{"formula": "Bi₂TeS₂", "sg": "R3̄m, No. 166", "xc": "HSE06+D3", "calculated band gap [eV]": 1.7}
{"formula": "CsSnS3", "sg": "P-1", "xc": "HSE06", "calculated band gap [eV]": 2.6, "experiment": "band gap 2.44 eV (triclinic)"}
{"formula": "MgGa2SiN4", "sg": "Pmn21", "xc": "HSE06", "calculated band gap [eV]": 4.5}
{"formula": "GaCdPS", "sg": "Pca2₁, No. 29", "xc": "DD-RSH-CAM with spin-orbit coupling", "calculated band gap [eV]": 2.6}
{"formula": "Ag2TeS3", "sg": "Cc", "xc": "HSE06", "calculated band gap [eV]": 2.0}
{"formula": "TaCu₂AgS₄", "sg": "P4̄2m, No. 111", "xc": "HSE06", "calculated band gap [eV]": 2.8}
{"formula": "ScAgSe₂", "sg": "P3̄m1, No. 164", "xc": "r²SCANh", "calculated band gap [eV]": 1.6}
{"formula": "Y₂SiSe", "sg": "I4₁/amd, No. 141", "xc": "HSE06", "calculated band gap [eV]": 0.0}
{"formula": "V₇Ba₈O₂₂", "sg": "R3̄m, No. 166", "xc": "r2SCAN", "calculated band gap [eV]": 0.2}
{"formula": "CrAgF₆", "sg": "P1̄, No. 2", "xc": "r2SCAN", "calculated band gap [eV]": 0.4}
{"formula": "hexagonal Li₂O₂", "xc": "HSE06", "calculated band gap [eV]": 4.4, "experiment": "optical gap 3.0 eV (powder, 295 K, UV/Vis diffuse reflectance)"}
{"formula": "In₃Te", "sg": "Imma, No. 74", "xc": "HSE06", "calculated band gap [eV]": 0.0}
{"formula": "ternary skutterudite Ge₃Ir₂S₃", "sg": "R3̄, No. 148", "xc": "evGW0", "calculated band gap [eV]": 1.6}
{"formula": "ordered GaSb₀.₅P₀.₅", "sg": "I4̄2d, No. 122", "xc": "r2SCAN", "calculated band gap [eV]": 1.2}
{"formula": "Ga₂Y₄O₉", "sg": "P2₁/c, No. 14", "xc": "HSE06", "calculated band gap [eV]": 5.3}
{"formula": "Ca₅As₃O₁₂F", "sg": "P6₃/m, No. 176", "xc": "HSE06", "calculated band gap [eV]": 6.2}
{"formula": "HgAg₂GeSe₄", "sg": "I4̄2m, No. 121", "xc": "HSE06", "calculated band gap [eV]": 0.5}
{"formula": "Pb₃Na₂S₄", "sg": "C2/m, No. 12", "xc": "HSE06", "calculated band gap [eV]": 2.0}
{"formula": "AuSrO₂", "sg": "C2/m, No. 12", "xc": "PBE0", "calculated band gap [eV]": 3.8}
{"formula": "Al₃YO₆", "sg": "C2/c, No. 15", "xc": "HSE06", "calculated band gap [eV]": 6.2}
{"formula": "2H-SnS₂", "sg": "P3̄m1, No. 164", "xc": "vdW-DF3-opt2", "calculated band gap [eV]": 1.1, "experiment": "band gap 2.31 eV"}
{"formula": "Ru₂Tb₅O₁₂", "sg": "C2/m, No. 12", "xc": "r2SCAN", "remark": "4f levels left out", "calculated band gap [eV]": 1.2}
{"formula": "NbInNd₂O₇", "sg": "Imma, No. 74", "xc": "HSE06", "remark": "4f levels left out", "calculated band gap [eV]": 4.3}
{"formula": "TaNaSiO₅", "sg": "C2/c, No. 15", "xc": "DD-RSH-CAM with spin-orbit coupling", "calculated band gap [eV]": 7.3}